Simulation summary

YPbPS [P4/mmm]
functional: DFT-PBE
atomic volume: 24.6 Å3/atom

W2Mo2S3Te5 [Pm], +0.75% [100] uniaxial strain
functional: DFT (LDA)
hole effective mass (harmonic mean over directions): 1.996 m0

HfSSe [Pm], biaxially strained by -1.5% in the (001) plane, cell otherwise fixed
functional: PBE+D3(BJ)
mean NN distance: 2.564 Å
min. Se–1NN distance: 2.636 Å
longest Se bond length in the first coordination shell: 2.661 Å

PbFCl-type CaFI
functional: DFT-PBEsol
shear modulus (VRH average): 15.04 GPa
polycrystalline Young's modulus (Hill): 36.44 GPa
C11: 79.59 GPa
C12: 12.15 GPa
C13: 9.27 GPa

WHfSTe3 [P-3m1]
functional: rev-vdW-DF2
density of states N(E) averaged over approximately E_F ± 0.4 eV: 0.386 states/eV per atom

LuH3O3 [P6_3]
functional: DFT-PBEsol
ε(0): 19.5

chalcopyrite copper indium telluride
functional: DFT-PBE
mass density: 5.755 g cm⁻³
mean NN distance: 2.671 Å
unit cell dimension a: 6.293 Å
unit-cell edge length c: 12.64 Å
average distance from the Te site to its 4 nearest neighbors: 2.735 Å
measured: density 6.1 g/cm³ (chalcopyrite), a = 6.179, c = 12.36 Å (tetragonal)

PdMn [Pm-3m], at the lattice parameters of NiMn
functional: DFT-PBE
density of states N(E) averaged over approximately E_F ± 0.2 eV: 0.652 states/eV per atom
average electron speed at the Fermi level: 5.152 10⁵ m/s
spin polarization near the Fermi level: -44.96 %
maximum local spin moment: 3.613 μB
measured: unstrained PdMn (P4/mmm): ordered moment 4.4 μB (for Mn, neutron diffraction)

TaNbO5 [Pmn2_1], +3% [001] uniaxial strain
functional: DFT (r2SCAN)
remark: doubtful
ΔE vs. the undeformed cell: 8.493 meV/atom

Pd3Hg [Pm-3m]
functional: PET-OMAD-S (machine-learned potential)
K_0: 159 GPa

RbMnTe2 [I-4m2], under biaxial strain of +3% in the (100) plane
functional: PET-OMat-S (machine-learned potential)
atomic volume: 36.4 Å3/atom

Mg3Zn2O5 [R-3m], under 8 GPa
functional: DFT (LDA)
atomic volume: 9.0 Å3/atom

Ag2CuAl [P-6m2], under 4 GPa
functional: DFT (r2SCAN)
atomic volume: 14.9 Å3/atom

cubic double perovskite strontium magnesium molybdate
functional: DFT-PBE
atomic volume: 12.6 Å3/atom
measured: Sr2MgMoO6 (P-1): volume 12.29 Å³/atom (diffraction)

Hf2IrAgSn2 [R3m], -0.8% uniaxial strain along [1-100]
functional: DFT (LDA)
calculated band-gap energy: 0.79 eV

Hf3InN4 [Pm-3m]
functional: DFT (LDA)
density of states N(E) averaged over approximately E_F ± 0.2 eV: 0.274 states/eV per atom

TlSbPF [R3m], +1.5% uniaxial strain along [1-100]
functional: rev-vdW-DF2
remark: doubtful
unit-cell edge length c: 21.78 Å

K2TaNbO6 [P4/mmm]
functional: HSE03
calculated direct gap E_g,dir: 3.006 eV

KLaTi2O6 [Amm2], shear strain of +2.4% between the [001] and [100] directions
functional: PBE+U
effective mass of electrons: 1.08 m0

orthorhombic dinickel germanide
functional: WC
atomic volume: 11.6 Å3/atom

L12 PtPd3
functional: DFT-PBE
mass density: 13.94 g cm⁻³
mean NN distance: 2.788 Å
unit cell dimension a: 3.942 Å
average distance from the Pt site to its 12 nearest neighbors: 2.788 Å

InVC2 [R3m]
functional: DFT (r2SCAN)
calculated band-gap energy: 0.72 eV

TaMoSe2Te2 [P-6m2]
functional: r2SCAN+rVV10
remark: doubtful: it includes the strain energy of another functional's geometry
E_form: -0.47 eV/atom

C3Si [P3m1], shear strain of +3.6% between the [0001] and [1-100] directions
functional: HSE06@PBE
calculated direct gap E_g,dir: 4.619 eV

tetragonal copper cadmium germanium selenide
functional: DFT (LDA)
calculated band-gap energy: 0.00 eV
measured: band gap 1.2 eV (tetragonal stannite, single crystal, 300 K, optical absorption)

Na2GeO3 (sodium germanate) [Cmc2_1], under biaxial strain of -3% in the (001) plane
functional: DFT-PBEsol
ΔE vs. the undeformed cell: 10.13 meV/atom
direction-averaged in-plane stress σ_ip (positive for tension): -3.845 GPa

K3Sb [P63/mmc], at 3 GPa
functional: hybrid DFT (HSE06)
calculated band-gap energy: 1.27 eV
measured: K3Sb (α, P63/mmc) at ambient pressure: band gap 1.1 eV

AlGa [P4/mmm], under 6 GPa
functional: DFT-PBE
relative volume variation: -7.515 %

Ti3VO8 [Cm], +1% biaxial strain in the (001) plane
functional: DFT-PBE
net spin moment: 0.08 μB/atom

MgB2H8, two-dimensional crystal
functional: DFT (LDA)
E_vac − E_CBM: 3.24 eV

TaVN2 [Pmm2]
functional: PET-OMat-S (machine-learned potential)
lowest zone-center optical phonon frequency (negative if imaginary): 240.2 cm-1

CoAgSnSb [Pmn2_1]
functional: DFT-PBE
mass density: 8.555 g cm⁻³
mean NN distance: 2.654 Å
unit cell dimension a: 3.260 Å
lattice constant b: 8.744 Å
unit-cell edge length c: 5.546 Å
average distance from the Sn site to its 6 nearest neighbors: 2.845 Å